DFT-r2SCAN gives indium replacing germanium in Ge1 Li2 S4 Zn1 [Pc] (on 1 of 4 sublattice sites) a lattice parameter a of 6.310 Å, a b-axis lattice constant of 6.551 Å, a lattice constant c of 10.09 Å, a mean dopant-site bond length (CN = 4) of 2.449 Å and a change in average atomic volume of 1.626 %.
DFT-r2SCAN predicts that zirconium replacing titanium (next to 8 Ti) in Au1 Nb2 Ti5 [I4/mmm] (on 1 of 20 sublattice sites) has a lattice parameter a of 6.462 Å, a lattice constant c of 6.534 Å, a mean dopant-site bond length (CN = 8) of 2.855 Å and a change in average atomic volume of 0.838 %.
DFT-r2SCAN predicts that Ca3 Mg4 [P63/m] has a lattice parameter a of 9.517 Å, a lattice constant c of 5.453 Å, a D_calc of 1.689 g/cm3, an average nearest-neighbour interatomic distance of 3.344 Å and a shortest interatomic distance of 3.258 Å.
DFT-r2SCAN predicts that Ag1 Au1 In1 Pd2 [Cm] has a lattice parameter a of 5.159 Å, a b-axis lattice constant of 2.984 Å, a lattice constant c of 11.40 Å, a D_calc of 12.10 g/cm3, an average nearest-neighbour interatomic distance of 2.783 Å and an average distance from Au to its 12 nearest neighbors of 2.900 Å.
DFT-r2SCAN predicts that lead replacing zirconium (15-fold site) in Al1 S1 Zr3 [Cmcm] (on 1 of 18 sublattice sites) has a lattice parameter a of 3.512 Å, a b-axis lattice constant of 12.25 Å, a lattice constant c of 9.497 Å, a mean dopant-site bond length (CN = 2) of 2.748 Å and a change in average atomic volume of 1.308 %.
DFT-r2SCAN predicts that tellurium replacing bromine in Ac2 Br1 H2 P1 [P-3m1] (on 1 of 4 sublattice sites) has a lattice parameter a of 4.321 Å, a lattice constant c of 8.447 Å, a mean dopant-site bond length (CN = 12) of 3.376 Å and a change in average atomic volume of 0.943 %.
DFT-r2SCAN gives Ir1 Ru4 [R-3m] a lattice parameter a of 2.683 Å and a lattice constant c of 32.92 Å.
DFT-HSE06 gives β-TaNO [P21/c] a lattice parameter a of 4.966 Å, a b-axis lattice constant of 5.027 Å, a lattice constant c of 5.172 Å, a D_calc of 11.01 g/cm3, an average nearest-neighbour interatomic distance of 2.022 Å and a β (conventional cell) of 99.71 °. As measured, it has a = 4.967, b = 5.035, c = 5.183 Å (baddeleyite (monoclinic), 300 K, powder XRD, on the paper's own axes).
DFT-HSE06 predicts that CsBr2 [C2/m] has a lattice parameter a of 9.408 Å, a b-axis lattice constant of 6.860 Å, a lattice constant c of 8.978 Å, a D_calc of 3.356 g/cm3, an average nearest-neighbour interatomic distance of 2.998 Å and a β (conventional cell) of 89.58 °.
DFT-r2SCAN predicts that calcium replacing lanthanum in Ba1 Cu1 La1 Se3 [Pnma] (on 1 of 8 sublattice sites) has a lattice parameter a of 11.27 Å, a b-axis lattice constant of 4.283 Å, a lattice constant c of 13.93 Å, a mean dopant-site bond length (CN = 6) of 2.965 Å and a change in average atomic volume of -0.491 %.
r2SCAN+D3(BJ) predicts that ordered Zr0.6Ti0.4S2 [P-1] has a lattice parameter a of 3.578 Å, a b-axis lattice constant of 6.814 Å and a lattice constant c of 13.64 Å.
DFT-HSE06 gives antimony replacing nitrogen (site 2 of 2) in orthorhombic zinc silicon nitride [Pna21] (on 1 of 16 sublattice sites) a lattice parameter a of 5.421 Å, a b-axis lattice constant of 6.410 Å, a lattice constant c of 5.108 Å, a mean dopant-site bond length (CN = 2) of 2.338 Å and a change in average atomic volume of 7.722 %.
DFT-r2SCAN predicts that I substituting for Te (5-fold site) in Na2PtTe2 [Cmc21] (1 in 12) has a lattice parameter a of 3.947 Å, a b-axis lattice constant of 11.49 Å, a lattice constant c of 12.19 Å, a mean dopant-site bond length (CN = 2) of 2.783 Å and a change in average atomic volume of 0.653 %.
DFT-r2SCAN gives TiCoPtGa [I-4m2] a lattice parameter a of 3.880 Å, a lattice constant c of 7.193 Å, a D_calc of 11.39 g/cm3, an average nearest-neighbour interatomic distance of 2.645 Å and a shortest interatomic distance of 2.645 Å.
DFT-r2SCAN gives Au1 Sb1 Sn3 [P21/c] a lattice parameter a of 10.33 Å, a b-axis lattice constant of 4.466 Å, a lattice constant c of 12.47 Å, a D_calc of 8.005 g/cm3, an average nearest-neighbour interatomic distance of 2.770 Å and a β (conventional cell) of 103.2 °.
DFT-r2SCAN predicts that calcite-type aluminum orthoborate [R-3c] has a lattice parameter a of 4.465 Å and a lattice constant c of 13.73 Å. In experiments on AlBO3 (R-3c), a = 4.464, c = 13.745 Å (diffraction).
DFT-r2SCAN predicts that vanadium replacing molybdenum (14-fold site) in Co3 Mo4 [P6/mmm] (25% V doping) has a lattice parameter a of 4.716 Å, a lattice constant c of 4.615 Å, a mean dopant-site bond length (CN = 14) of 2.718 Å and a change in average atomic volume of -3.147 %.
DFT-PBEsol gives nickel replacing aluminum in B2 cobalt aluminide (on 1 of 16 sublattice sites) a lattice parameter a of 2.817 Å, a mean dopant-site bond length (CN = 8) of 2.436 Å and a change in average atomic volume of -0.538 %.
DFT-HSE06 gives phosphorus replacing selenium in Fe1 Rb1 Se2 [C2/c] (on 1 of 16 sublattice sites) a lattice parameter a of 7.631 Å, a b-axis lattice constant of 12.38 Å, a lattice constant c of 5.790 Å, a mean dopant-site bond length (CN = 2) of 2.286 Å and a change in average atomic volume of -0.217 %.
DFT-PBEsol gives Au substituting for Pt (next to 2 Ag and 10 Pt) in Pt13Ag3 [P-6m2] (1 in 26) a lattice parameter a of 5.548 Å, a lattice constant c of 9.214 Å, a mean dopant-site bond length (CN = 12) of 2.800 Å and a change in average atomic volume of 0.411 %.
DFT-PBEsol gives niobium replacing titanium in Ir5 Sc4 Ti1 [P4/mmm] (on 1 of 4 sublattice sites) a lattice parameter a of 3.083 Å, a lattice constant c of 16.84 Å, a mean dopant-site bond length (CN = 8) of 2.698 Å and a change in average atomic volume of 0.441 %.
DFT-r2SCAN gives ruthenium replacing gallium (site 2 of 3) in ordered In0.625Ga0.375P0.625Sb0.375 [P1] (on 1 of 6 sublattice sites) a lattice parameter a of 4.206 Å, a b-axis lattice constant of 7.323 Å, a lattice constant c of 14.48 Å, a mean dopant-site bond length (CN = 4) of 2.470 Å and a change in average atomic volume of -0.472 %.
DFT-r2SCAN gives arsenic replacing tellurium in ordered Mg0.25Cd0.25Zn0.5Te [I-42m] (on 1 of 16 sublattice sites) a lattice parameter a of 6.221 Å, a lattice constant c of 12.80 Å, a mean dopant-site bond length (CN = 4) of 2.514 Å and a change in average atomic volume of -1.556 %.
DFT-r2SCAN predicts that Ga3Al5P8 [Amm2] has a lattice parameter a of 3.868 Å, a b-axis lattice constant of 7.736 Å and a lattice constant c of 21.87 Å.